First-principles data

compound  space group  case  theory  remark  result  measured
hexagonal HgGa5  #187  -  r2SCAN  -  unit-cell parameter a 2.967 Å; c-axis lattice parameter 15.39 Å; ρ 7.774 g cm⁻³; mean distance to the closest neighbouring atom 2.942 Å  -
hexagonal Nb2CrN3  #187  under an applied pressure of 4 GPa  LDA  doubtful  unit-cell parameter a 2.845 Å; c-axis lattice parameter 8.164 Å; ρ 8.119 g cm⁻³; mean distance to the closest neighbouring atom 2.114 Å; average Cr-site bond length (6 nearest neighbors) 2.058 Å  -
rhombohedral ScB4As5  #160  -  PBEsol  -  unit-cell parameter a 3.362 Å; c-axis lattice parameter 47.22 Å; ρ 4.989 g cm⁻³; mean distance to the closest neighbouring atom 2.125 Å  -
Cd2SeTe  P-3m1  -  r2SCAN  -  unit-cell parameter a 4.152 Å; c-axis lattice parameter 20.53 Å; ρ 7.013 g cm⁻³; mean distance to the closest neighbouring atom 2.924 Å; minimum nearest-neighbour distance for Cd 2.866 Å  -
orthorhombic Hf3NbO8  #25  -  PBE  -  unit-cell parameter a 3.587 Å; unit cell dimension b 7.162 Å; c-axis lattice parameter 5.199 Å; ρ 9.404 g cm⁻³; mean distance to the closest neighbouring atom 2.050 Å; minimum distance from Nb to its nearest neighbors 2.026 Å  -
CsCl-type HfOs  -  -  PBEsol  -  unit-cell parameter a 3.221 Å; ρ 18.33 g cm⁻³; mean distance to the closest neighbouring atom 2.789 Å  a = 3.239 Å (diffraction)
monoclinic GeSiO4  #5  uniaxially strained by +1.5% along [001]  r2SCAN  -  unit-cell parameter a 12.56 Å; unit cell dimension b 5.054 Å; c-axis lattice parameter 8.643 Å; ρ 2.731 g cm⁻³; mean distance to the closest neighbouring atom 1.656 Å; minimum distance from Si to its nearest neighbors 1.612 Å  -
orthorhombic Ta2TiC3  #71  -1.5% equibiaxial strain in (010)  PBE  -  unit-cell parameter a 3.089 Å; unit cell dimension b 4.459 Å; c-axis lattice parameter 9.265 Å; ρ 11.60 g cm⁻³; mean distance to the closest neighbouring atom 2.170 Å; minimum distance from Ti to its nearest neighbors 2.163 Å  -
cubic Mn4Ga6Al7Ge4  #216  -  PBE  -  unit-cell parameter a 11.02 Å  -
orthorhombic PdSeS  #29  -  rev-vdW-DF2  -  unit-cell parameter a 5.772 Å; unit cell dimension b 5.675 Å; ρ 5.931 g cm⁻³; mean distance to the closest neighbouring atom 2.301 Å; minimum distance from Se to its nearest neighbors 2.274 Å; longest Se bond length in the first coordination shell 2.474 Å  -
cubic Pb2AlBiO6  #225  under an applied pressure of 4 GPa  r2SCAN  -  unit-cell parameter a 7.936 Å; ρ 9.919 g cm⁻³; mean distance to the closest neighbouring atom 2.097 Å; minimum distance from Pb to its nearest neighbors 2.807 Å; longest Pb bond length in the first coordination shell 2.807 Å; relative volume change -2.347 %  -
hexagonal Nd3Mn8Sn4  #186  -  PBE  -  unit-cell parameter a 9.237 Å; c-axis lattice parameter 7.812 Å  -
SnO  Cmc21  -  rev-vdW-DF2  -  unit-cell parameter a 4.600 Å; unit cell dimension b 5.157 Å; c-axis lattice parameter 12.13 Å; ρ 6.217 g cm⁻³; mean distance to the closest neighbouring atom 2.162 Å; minimum nearest-neighbour distance for Sn 2.162 Å  a = 5, b = 5.72, c = 11.12 Å (diffraction, on the paper's own axes); SnO (tetragonal, P4/nmm): density = 6.446 g/cm³
hexagonal LuNbSe4  #187  +1% equibiaxial strain in (0001)  PBE+D3(BJ)  -  unit-cell parameter a 3.563 Å; c-axis lattice parameter 12.88 Å; ρ 6.846 g cm⁻³; mean distance to the closest neighbouring atom 2.701 Å; minimum distance from Nb to its nearest neighbors 2.629 Å; longest Nb bond length in the first coordination shell 2.629 Å  -
Ir4Cd  R-3m  +0.75% biaxial strain in the (0001) plane  r2SCAN  -  unit-cell parameter a 2.785 Å; c-axis lattice parameter 34.05 Å; ρ 19.19 g cm⁻³; mean distance to the closest neighbouring atom 2.715 Å; minimum distance from Cd to its nearest neighbors 2.785 Å; longest Cd bond length in the first coordination shell 2.899 Å  -
TaMoSi2  R-3m  -  r2SCAN  -  unit-cell parameter a 3.595 Å; c-axis lattice parameter 17.37 Å; ρ 8.532 g cm⁻³; mean distance to the closest neighbouring atom 2.515 Å  -
tetragonal CaCdZn6S8  #111  -  r2SCAN  -  unit-cell parameter a 5.560 Å; c-axis lattice parameter 11.13 Å; ρ 3.866 g cm⁻³; mean distance to the closest neighbouring atom 2.386 Å  -
trigonal CoNi2Cu  #156  -  PBEsol  -  unit-cell parameter a 2.457 Å; c-axis lattice parameter 8.125 Å; ρ 9.376 g cm⁻³; mean distance to the closest neighbouring atom 2.437 Å  -
orthorhombic RuWO5  #38  -  PBEsol  -  unit-cell parameter a 3.733 Å; unit cell dimension b 3.909 Å; c-axis lattice parameter 12.29 Å; ρ 6.756 g cm⁻³; mean distance to the closest neighbouring atom 1.882 Å  -
ZnSnO3  C2/m  +1.5% uniaxial strain along [001]  PBE  -  unit-cell parameter a 12.97 Å; unit cell dimension b 3.274 Å; c-axis lattice parameter 6.267 Å; ρ 5.990 g cm⁻³; mean distance to the closest neighbouring atom 1.991 Å; minimum distance from O to its nearest neighbors 1.939 Å  -
tetragonal InNbO4  #115  under an applied pressure of 6 GPa  PBEsol  -  unit-cell parameter a 3.480 Å; c-axis lattice parameter 5.353 Å; ρ 6.962 g cm⁻³; mean distance to the closest neighbouring atom 2.010 Å; minimum distance from Nb to its nearest neighbors 1.947 Å; longest Nb bond length in the first coordination shell 1.947 Å  -
Hf2N  P42/mnm  -1% biaxial strain in the (001) plane  PBEsol  -  unit-cell parameter a 5.235 Å; c-axis lattice parameter 3.239 Å; ρ 13.88 g cm⁻³; mean distance to the closest neighbouring atom 2.185 Å; minimum distance from Hf to its nearest neighbors 2.185 Å; longest Hf bond length in the first coordination shell 2.219 Å  -
orthorhombic Ti2SnSiO8  #47  -  r2SCAN  -  unit-cell parameter a 2.944 Å; unit cell dimension b 6.444 Å; c-axis lattice parameter 6.505 Å; ρ 4.984 g cm⁻³; mean distance to the closest neighbouring atom 1.902 Å; minimum distance from O to its nearest neighbors 1.873 Å  -
MgZnO2  R-3m  -  r2SCAN  -  unit-cell parameter a 2.997 Å; c-axis lattice parameter 29.33 Å; ρ 5.313 g cm⁻³; mean distance to the closest neighbouring atom 2.111 Å  -
orthorhombic SnSiO4  #65  +1.5% equibiaxial strain in (010)  PBEsol  -  unit-cell parameter a 6.374 Å; unit cell dimension b 6.415 Å; c-axis lattice parameter 3.001 Å; ρ 5.704 g cm⁻³; mean distance to the closest neighbouring atom 1.864 Å; minimum distance from Sn to its nearest neighbors 2.050 Å  -
monoclinic Fe5CoNi4  #10  -  PBEsol  -  unit-cell parameter a 4.313 Å; unit cell dimension b 2.461 Å; c-axis lattice parameter 10.24 Å; ρ 8.859 g cm⁻³; mean distance to the closest neighbouring atom 2.461 Å; β (conventional cell) 98.69 °  -
tetragonal ScBiO2Se  #107  -  PBE  -  unit-cell parameter a 3.775 Å; c-axis lattice parameter 11.99 Å; ρ 7.096 g cm⁻³; mean distance to the closest neighbouring atom 2.380 Å  -
tetragonal LiLaRu2O6  #123  under an applied pressure of 20 GPa  PBE  -  unit-cell parameter a 3.833 Å; c-axis lattice parameter 7.508 Å; ρ 6.682 g cm⁻³; mean distance to the closest neighbouring atom 2.037 Å; minimum distance from La to its nearest neighbors 2.578 Å; longest La bond length in the first coordination shell 2.711 Å  -
β-Ag2Te  P21/c  +4.5% biaxial strain in the (001) plane  PBE  -  unit-cell parameter a 8.379 Å; unit cell dimension b 4.734 Å; c-axis lattice parameter 8.774 Å; ρ 7.736 g cm⁻³; mean distance to the closest neighbouring atom 2.836 Å; minimum distance from Ag to its nearest neighbors 2.799 Å  Ag2Te (monoclinic beta phase, P21/c): a = 8.162, b = 4.467, c = 8.973 Å (P21/c setting, on the paper's own axes); unstrained Ag2Te (P21/c): density = 8.318 g/cm³ (artificial material, specific gravity)
3R-MoS2  -  -1% equibiaxial strain in (0001)  PBE+D3(BJ)  -  unit-cell parameter a 3.120 Å; c-axis lattice parameter 18.05 Å; ρ 5.238 g cm⁻³; mean distance to the closest neighbouring atom 2.392 Å; minimum distance from S to its nearest neighbors 2.392 Å; longest S bond length in the first coordination shell 2.393 Å  unstrained MoS2 (3R, R3m): a = 3.16, c = 18.33 Å, density = 5.0098 g/cm³ (single crystal)
orthorhombic RbCaI3  #62  -  PBEsol  -  unit-cell parameter a 10.32 Å; unit cell dimension b 4.605 Å; c-axis lattice parameter 17.01 Å; ρ 4.160 g cm⁻³; mean distance to the closest neighbouring atom 3.202 Å  -
monoclinic Mn2SWO7  #4  -  PBE+U  -  unit-cell parameter a 5.517 Å; unit cell dimension b 8.594 Å; c-axis lattice parameter 7.214 Å; β (conventional cell) 97.00 °  -